DFT results

Compound; Space group; Case; Method; Remark; Result; expt.
Pb3Se4; C2/m; -; DFT-r2SCAN; -; wavenumber of the lowest-lying optical phonon at the Brillouin zone centre (negative if imaginary) 34.38 cm^-1; -
CaLa2O6Sn; R3; -; DFT-r2SCAN; -; "wavenumber of the lowest-lying optical phonon at the Brillouin zone centre (negative if imaginary) 80.70 cm^-1; ⟨ε_∞⟩ 4.139; long-wavelength index of refraction (isotropic average) 2.034; signed birefringence (n_ε − n_ω) -0.077"; -
Hf2N2Ti; R-3m; keeping the Hf2ZrN2 lattice; DFT-r2SCAN; -; c-axis resistivity scaling figure of merit (ρ_0λ) 19.39 10⁻¹⁶ Ω m²; -
ZnH4O2Br2; C2/m; -; DFT-r2SCAN; -; volume per atom 14.1 Å3/atom; ZnH4O2Br2 (Immm): volume = 15.95 Å³/atom (diffraction)
HfMo2Si2C5; P3m1; -; DFT-HSE06; doubtful: the k-mesh, or the interpolation on it, may be too coarse; electronic density of states near the Fermi level (within about 0.2 eV) 0.295 states/eV per atom; -
NaBaSeF; P4/nmm; -; DFT-PBEsol; -; m_e* 0.31 m_e; -
AgCaNi2Zn2; P-3m1; -; HSE03; -; incompressibility 68 GPa; -
Se4Sn2Te2Zr; P3m1; under biaxial strain of +1.5% in the (0001) plane; HSE06+D3(BJ); -; volume per atom 26.3 Å3/atom; -
AlAuHf; Amm2; -; r2SCAN+D3(BJ); -; electronic density of states near the Fermi level (within about 0.4 eV) 0.474 states/eV per atom; -
Pb2NiN2; Fmmm; -; r2SCAN+rVV10; -; ΔE_f 0.55 eV per atom; -
rock-salt InP; Fm-3m; -; DFT-HSE06; without LO-TO splitting; highest phonon wavenumber at q = 0 (without LO–TO splitting) 151 cm^-1; InP (zinc blende, F-43m): highest zone-centre phonon = 302 cm⁻¹ (confocal micro-Raman)
AlAs4Ga2In; Amm2; -; PBEsol on HSE06 bands with spin–orbit coupling; -; "spherically averaged electron mobility μ_n (300 K) 4815 cm2/V·s; one-third of the trace of the hole mobility tensor at room temperature 333.1 cm2/V·s"; -
AcBrGeMg; R-3m; external pressure of 1 GPa; MACE-MPA-0+D3(BJ) (machine-learned potential); without LO-TO splitting; highest phonon wavenumber at q = 0 (without LO–TO splitting) 265 cm^-1; -
Cd2S5SeZn4; P1; uniaxially strained by +1% along [001]; Stillinger-Weber (force field); -; volume per atom 22.1 Å3/atom; -
VTaGe4; C2/m; at 20 GPa; r2SCAN+SOC; -; calculated bandgap 0.00 eV; -
B2CaIn2O7; R32; external pressure of 2 GPa; DFT-r2SCAN; -; volume per atom 15.5 Å3/atom; -
La2AgAu; R-3m; -; AM05; -; volume per atom 29.3 Å3/atom; -
BaWAs3; C2/m; -; optB86b-vdW; doubtful: it includes the strain energy of another functional's geometry; ΔE_f -0.23 eV per atom; -
Cd2Mg2S3Te; Cmmm; -; DFT-PBEsol; -; volume per atom 20.7 Å3/atom; -
Ag2PbS3; Cmc21; -; DFT-PBEsol; without LO-TO splitting; highest phonon wavenumber at q = 0 (without LO–TO splitting) 294 cm^-1; -
In4SSe3; R3m; under biaxial strain of -1% in the (0001) plane; DFT (LDA); -; "elastic strain energy 1.520 meV per atom; ⟨σ_∥⟩ (tension positive) -0.906 GPa"; -
N2Ti2VW; P4mm; keeping the Ti2TaWN2 lattice; DFT-PBEsol; -; "electronic density of states near the Fermi level (within about 0.2 eV) 0.712 states/eV per atom; Drude ħω_p (rms average over x, y and z) 4.460 eV; in-plane Drude plasma frequency 5.260 eV; intraband plasma energy for polarisation parallel to the c axis 2.088 eV; orientation-averaged ρλ product 9.768 10⁻¹⁶ Ω m²; basal-plane ρλ 7.276 10⁻¹⁶ Ω m²"; -
MnRh2Al3; P4/mmm; -; DFT-HSE06; -; calculated bandgap 0.00 eV; -
AlGa3NP3; R3m; -; DFT-PBEsol; -; wavenumber of the lowest-lying optical phonon at the Brillouin zone centre (negative if imaginary) 65.94 cm^-1; -
Al2CS; I-42d; -; DFT-PBEsol; -; "wavenumber of the lowest-lying optical phonon at the Brillouin zone centre (negative if imaginary) 184.1 cm^-1; ⟨ε_∞⟩ 6.703; long-wavelength index of refraction (isotropic average) 2.589"; -
Al4IrRh3; P4/mmm; -; DFT-r2SCAN; -; "density 9.538 g/cc; mean nearest-neighbor separation 2.579 Å; a-axis lattice constant 2.980 Å; c 11.93 Å; ⟨d_NN⟩ (Ir site, 8-fold coordination) 2.594 Å"; -
Co4CuY5; P4/mmm; -; DFT-PBEsol; -; net spin moment 0.12 Bohr magnetons per atom; -
Bi2LaPd; P4/nmm; -; SevenNet-l3i5 (machine-learned potential); without LO-TO splitting; highest phonon wavenumber at q = 0 (without LO–TO splitting) 111 cm^-1; -
Co2LaMgP2; P-3m1; -; DFT-PBEsol; -; ΔE_f -0.84 eV per atom; -
SrAgZnSi2; I-4m2; -; DFT-HSE06; -; incompressibility 71 GPa; -
Ir2NbW; Pmmm; -; DFT-HSE06; -; "electronic density of states near the Fermi level (within about 0.2 eV) 0.542 states/eV per atom; mean carrier speed at the Fermi energy 7.172 10⁵ m/s"; -
Cu2GaInO4; Pmma; -; DFT-r2SCAN; -; volume per atom 12.3 Å3/atom; -